DFT results

Ca(AsF₆)₂ (space group P-4m2) | r2SCAN+rVV10 | volume 13.9 Å³ per atom
PbLa3VO8 (space group Cmcm) | r²SCAN | volume 16.1 Å³ per atom [experimental value: volume 15.94 Å³/atom (100 K, diffraction)]
potassium dawsonite (KAl(CO₃)(OH)₂) | r²SCAN | volume 10.6 Å³ per atom
Cu3VSe2S2 (space group Cmm2) | r²SCAN | volume 20.6 Å³ per atom